DFT results

AlCu(11-20) (space group R-3m, no. 166), 5.5 Å film by LDA => electron work function 4.2 eV
Hf2Sn2Se5S3, sheet by GGA-PBE (remark: doubtful) => electron work function 6.4 eV
PtGa(001) (space group P2_13, no. 198), 7.5 Å film by GGA-PBE => electron work function 4.7 eV
beta-SrSi2(110), 7.9 Å film by GGA-PBE => electron work function 3.3 eV
NiFe(100) (space group P4/nmm, no. 129), 3.7 Å film by GGA-PBE => electron work function 4.3 eV
AuTlSe2(100) (space group I-4m2, no. 119), 3.7 Å film by LDA => electron work function 5.7 eV
fcc Rh(111), 8.7 Å film by PW91 => electron work function 5.2 eV [measured: work function = 5.46 eV (single crystal, (111) face, recommended value from a review of measurements)]
CuH2(100) (space group P4_2/mnm, no. 136), 12.5 Å film by MS2 => electron work function 5.2 eV
PtPdCo2(110) (space group Pmmm, no. 47), 6.5 Å film by GGA-PBE => electron work function 5.1 eV
VWCN (space group R3m), (11-20) surface, 7.6 Å film by GGA-PBE => electron work function 4.2 eV
tetragonal WSi2 (space group I4/mmm), (001) surface, 15.7 Å film by GGA-PBEsol => electron work function 4.5 eV [measured: WSi2 (I4/mmm): work function = 4.7 eV (300 K)]
Ti2CN(110) (space group P4/mmm, no. 123), 6.4 Å film by PW91 => electron work function 3.4 eV
TaMoSe4 (space group C2/m, no. 12), 2D slab, 1 layer by PBE+D3(BJ) => electron work function 5.4 eV
Ba2Mg(101) (space group I4/mcm, no. 140), 14.0 Å film by GGA-PBEsol => electron work function 2.5 eV
Al4P2S3(11-20) (space group P-6m2, no. 187), 11.3 Å film by GGA-PBE => electron work function 4.9 eV
HfPtSi (space group Pnma), (001) surface, 15.0 Å film by GGA-PBEsol => electron work function 4.2 eV
CuAl6(100) (space group C2/m, no. 12), 16.8 Å film by GGA-PBEsol => electron work function 4.2 eV
LaPt2GeSi(100) (space group P4/nmm, no. 129), 8.7 Å film by PW91 => electron work function 4.1 eV
NiCu2Al3 (space group P-3m1), (10-10) surface, 7.1 Å film by GGA-PBE => electron work function 4.4 eV
CdIn2(001) (space group C2/m, no. 12), 15.2 Å film by GGA-PBE => electron work function 3.8 eV
WMoC(11-20) (space group P3m1, no. 156), 6.1 Å film by GGA-PBEsol => electron work function 4.3 eV
AuCd3(111) (space group Pm-3m, no. 221), 9.8 Å film by GGA-PBE => electron work function 4.3 eV
TaSiC2, (11-20)-cut slab, about 10 Å thick (on the ordered crystal's own axes), with Nb for the outermost Ta by GGA-PBEsol => electron work function 4.0 eV
Ti2NbN3 (space group I4/mmm), (110) surface, 8.6 Å film by GGA-PBEsol => electron work function 3.0 eV
B1 InN(001), 11.8 Å film by GGA-PBE => electron work function 4.3 eV
TiSSe (space group P3m1), sheet, 2 layers by GGA-PBEsol (remark: doubtful) => electron work function 5.5 eV
NaY2ScS4(010) (space group C2/m, no. 12), 3.9 Å film by vdW-DF-cx => electron work function 2.3 eV
hexagonal graphite (C), 2D slab, 3 layers by LDA => electron work function 4.5 eV [measured: C (graphene monolayer, P63/mmc): work function = 4.41 eV (monolayer, UPS)]
Zr4TiC5(100) (space group C2/m, no. 12), 9.5 Å film by r²SCAN => electron work function 3.5 eV
L12-ordered Fe3Pt(111), 8.5 Å film by r²SCAN => electron work function 5.0 eV
TiSi (space group Cmmm), (010) surface, 10.5 Å film by WC => electron work function 3.7 eV
HfNbCN(11-20) (space group P3m1, no. 156), 9.3 Å film by GGA-PBE => electron work function 3.8 eV